C4HCl2NO2 (P21/c): calculated and measured properties

Volume: calculated: r²SCAN+rVV10 13.92 Å³/atom | experiment: 14.92 Å³/atom (298 K, diffraction)